Calculated properties

| compound | symmetry | system | functional | result | observed |
|---|---|---|---|---|---|
| beta-tin Si | - | - | PET-OMAD-S (machine-learned potential) | compression modulus 112 GPa | Si (diamond, Fd-3m): bulk modulus 97.88 GPa |
| trigonal Mg2BaSb2 | P-3m1, #164 | biaxial ε∥ = +0.8%, (0001) plane | HSE06@PBE | computed direct band gap 2.035 eV | - |
| L10 GaTi | - | - | PBEsol | calculated density 6.458 g/cm^3; mean NN distance 2.775 Å; lattice parameter a 2.777 Å; c-axis lattice parameter 3.920 Å; Ga-site bond length averaged over the 12 nearest neighbours 2.776 Å | - |
| hcp Zn | P6_3/mmc, #194 | biaxial ε∥ = -2.4%, (0001) plane | r2SCAN | atomic volume 15 Å^3/atom | unstrained Zn (P63/mmc): volume 15.21 Å³/atom (diffraction) |